orthorhombic NiNb5 (Cmmm, no. 65) (pressure: 15 GPa) was studied in vdW-DF3-opt1, where its volume per atom equals 15.3 A^3/atom. Experiment gives NiNb5 (Fd-3m) at ambient pressure a volume of 16.44 Å³/atom (diffraction).
Within hybrid DFT (HSE06), D019 GaFe3 (+0.8% axial strain in the [0001] direction) is found to have a magnetization M of 2.17 μB per atom.
tetragonal ZnPd2V (P4/mmm, no. 123) was studied in PET-OMAD-S (machine-learned potential), where its Voigt–Reuss–Hill shear modulus equals 74.80 GPa, its modulus of elasticity (Hill average) equals 197.0 GPa, its C11 equals 291.5 GPa, its C12 equals 93.95 GPa, its C13 equals 151.6 GPa and its C33 equals 233.2 GPa.
orthorhombic Sn3AgAu4 (Pmm2, no. 25) (+2% strain along the [001] axis, no transverse cell relaxation) was studied in DFT (PBEsol), where its average DOS within approximately ±0.2 eV of the Fermi level equals 0.392 states/eV per atom.
Within bond-order (force field), hexagonal ZnTe (P63mc, no. 186) (+3% equibiaxial strain in (11-20)) (remark: without LO-TO splitting) is found to have a highest optical phonon frequency at Γ of 234 cm-1. In experiments on unstrained ZnTe (zinc blende, F-43m), the highest zone-centre phonon is 177 cm⁻¹ (single crystal, 300 K, off-resonance Raman).
Within DFT (PBEsol), Zn2InAl2 (I4/mmm) is found to have a min. optical phonon freq. at Γ (imag. as negative) of 71.92 cm-1, a phonon-limited basal-plane resistivity at 300 K of 5.926 uOhm cm, a phonon-limited resistivity along the c axis at 300 K of 16.70 uOhm cm, a λ of 0.447 and a 300 K electron mean free path of 14.21 nm.
Within DFT (r2SCAN), tetragonal Pt2Ti2GeSi (P-4m2, no. 115) is found to have a hole conductivity effective mass (directional harmonic mean) of 0.655 m₀.
Within DFT (PBEsol), SrZnIn2Sn (I4mm) is found to have a bulk modulus of 46 GPa.
Within DFT (PBEsol), rhombohedral IrNaS2 (R3m, no. 160) is found to have a heat of formation of -0.72 eV per atom.
Within DFT (PBEsol), tetragonal NiPtCo2Cu2 (P4/mmm, no. 123) (-1% equibiaxial strain in (001)) is found to have an average DOS within approximately ±0.2 eV of the Fermi level of 1.101 states/eV per atom, a spin polarization near the Fermi level of -66.28 %, a largest local spin magnetic moment μ_spin of 1.714 μB, a total energy per atom referenced to zero strain of 1.588 meV per atom and an average in-plane normal stress (+ tensile, − compressive) of -2.413 GPa.
TiRu2PtAl2 (Cmmm) was studied in DFT (r2SCAN) (remark: without LO-TO splitting), where its highest optical phonon frequency at Γ equals 349 cm-1.
Within r2SCAN+D4, monoclinic ZnSrB2O5 (C2, no. 5) is found to have an εs of 7.8.
trigonal Al2SrC2 (P-3m1, no. 164) (-0.5% equibiaxial strain in (0001)) was studied in LAK, where its total energy per atom referenced to zero strain equals 0.739 meV per atom and its average in-plane normal stress (+ tensile, − compressive) equals -1.553 GPa.
tetragonal NbFr2SeI4Cl (I4mm, no. 107) was studied in DFT (r2SCAN) (remark: doubtful), where its average ε∞ equals 4.257 and its long-wavelength index of refraction (isotropic average) equals 2.063.
Within SevenNet-l3i5 (machine-learned potential), Ba2ScHfO6 (Fm-3m) (remark: without LO-TO splitting) is found to have a highest optical phonon frequency at Γ of 735 cm-1.
Within SevenNet-0 (machine-learned potential), monoclinic Sn3Pb3Se2Te4 (C2/m, no. 12) is found to have a heat of formation of -0.42 eV per atom.